Calculations on magnesium silicon arsenide (R-3m, No. 166) (+1% biaxial strain in the (0001) plane) with rSCAN yield a N(E) within ~0.2 eV of EF of 0.401 states/eV per atom, a Fermi-surface average of vF of 6.083 10⁵ m/s, an E(ε) − E(0) of 2.142 meV per atom and an average of the two in-plane principal stresses (tension taken as positive) of 1.712 GPa.
With DFT-PBE, we obtain for damiaoite (PtIn2) (+1% biaxial strain in the (001) plane) a N(E) within ~0.2 eV of EF of 0.402 states/eV per atom, a Fermi-surface average of vF of 10.91 10⁵ m/s, an E(ε) − E(0) of 1.575 meV per atom and an average of the two in-plane principal stresses (tension taken as positive) of 1.115 GPa.
Calculations on the Mn-Cu compound MnCu5 (P2/m, No. 10) (+0.75% uniaxial strain along [001]) with DFT-PBE yield a N(E) within ~0.2 eV of EF of 0.460 states/eV per atom, a spin polarisation of the electronic states near the Fermi level of -33.62 %, a largest atomic spin magnetic moment of 3.376 Bohr magnetons, an E(ε) − E(0) of 0.306 meV per atom and a uniaxial stress σ (positive in tension) of 1.420 GPa.
With DFT-PBEsol, we obtain for VNiGe2Si2 (F222, No. 22) a N(E) within ~0.2 eV of EF of 0.828 states/eV per atom.
With LAK, we obtain for PbSiGe2 (R3m, No. 160) a N(E) within ~0.2 eV of EF of 0.106 states/eV per atom.
With DFT-PBEsol, we obtain for WMoCo3Ru3 (P-6m2) a N(E) within ~0.2 eV of EF of 0.828 states/eV per atom.
Calculations on rock-salt HgS (Fm-3m) (at 8 GPa) with DFT (r2SCAN) yield a N(E) within ~0.2 eV of EF of 0.407 states/eV per atom and a Fermi-surface average of vF of 5.764 10⁵ m/s.
Experiment gives InMnO3 (P63cm) an ordered moment of 3.25 μB (for Mn, at 1.5 K, by neutron diffraction, on a powder). With TPSS, we obtain for InMnO3 (P63/mmc) (-2.4% biaxial strain in the (0001) plane) (remark: not the ground state) a N(E) within ~0.2 eV of EF of 0.155 states/eV per atom, a spin polarisation of the electronic states near the Fermi level of -13.34 % and a largest atomic spin magnetic moment of 3.351 Bohr magnetons.
With SCAN, we obtain for HfWMo2N4 (hafnium tungsten molybdenum nitride) (P2/m, No. 10) (at 8 GPa) a N(E) within ~0.2 eV of EF of 0.421 states/eV per atom.
Calculations on Y2Re4SiGeC2 (Amm2) (at 12 GPa) with DFT-PBEsol yield a N(E) within ~0.2 eV of EF of 0.470 states/eV per atom.
Calculations on the Mg-Pd-Zn compound Mg4PdZn (C2/m, No. 12) (+1% uniaxial strain along [010]) with DFT (LDA) yield a N(E) within ~0.2 eV of EF of 0.281 states/eV per atom.
With PBE+D3(BJ), we obtain for NbMoS4 (niobium molybdenum sulfide) (P-6m2, No. 187) (+0.5% uniaxial strain along [11-20]) a N(E) within ~0.2 eV of EF of 0.430 states/eV per atom, an E(ε) − E(0) of 0.201 meV per atom and a uniaxial stress σ (positive in tension) of 0.908 GPa.